At the LDA level, SrSn2Se3 (Immm) shows a volume of 26.9 Å³ per atom.

At the HSE06 level, Ga3InBP5 (#160) shows a calculated band gap of 0.99 eV.

According to optB88-vdW, PdCaSi2Ge (#107) has a volume of 19.1 Å³ per atom.

At the PET-OMAD-S (machine-learned potential) level, Ag2SrS2 (#164) shows a volume of 21.3 Å³ per atom.

According to HSE06, GaAl3S4Te2 (#8) has a calculated smallest direct gap of 0.963 eV.

According to vdW-DF2, Ni7Hf (#187) (sheared by +1.2% between the [1-100] and [0001] axes) has a density of states within about 0.2 eV of the Fermi level of 1.671 states/eV per atom, a spin polarisation near the Fermi level of -23.31 % and a largest spin moment on one atom of 0.144 μB.

According to SCAN, Rh6CrY (#123) (remark: doubtful: it includes the strain energy of another functional's geometry) has a formation energy of -0.30 eV per atom.

According to r2SCAN+D3(BJ), C14H10N4O4 (#2) (at 0.5 GPa) has a volume of 9.7 Å³ per atom. In the lab, C14H10N4O4 (P-1) at ambient pressure shows a volume of 10.53 Å³/atom (298 K, diffraction).

At the HSE06 level, MnFe2Si (Fm-3m) (+3% biaxial strain in the (001) plane) shows a calculated band gap of 0.00 eV.

At the AM05 level, CuPd2Ge (#225) (remark: doubtful: it includes the strain energy of another functional's geometry) shows a formation energy of -0.35 eV per atom.

According to r2SCAN, Zr3GeO8 (#121) (+0.8% [001] uniaxial strain) has a volume of 11.1 Å³ per atom. In the lab, unstrained Zr3GeO8 (I-42m) shows a volume of 10.91 Å³/atom (diffraction).

At the PBEsol level, AlIn2N2As (#156) (-2% equibiaxial strain in (0001)) shows a volume of 16.9 Å³ per atom.

According to AM05, La4Ru4AlGa (C2) (+2.4% biaxial strain in the (100) plane) has a density of states within about 0.2 eV of the Fermi level of 0.489 states/eV per atom.

According to HSE06, TiHf2SiO8 (#10) (at 9 GPa) has a calculated band gap of 3.85 eV.

According to LDA, Mn5SeTe4 (#119) (in the Cd5SeTe4 lattice) has a magnetic moment of 2.50 μB per atom.

At the PBEsol level, BaAgAl3 (I4mm) shows a volume of 22.8 Å³ per atom.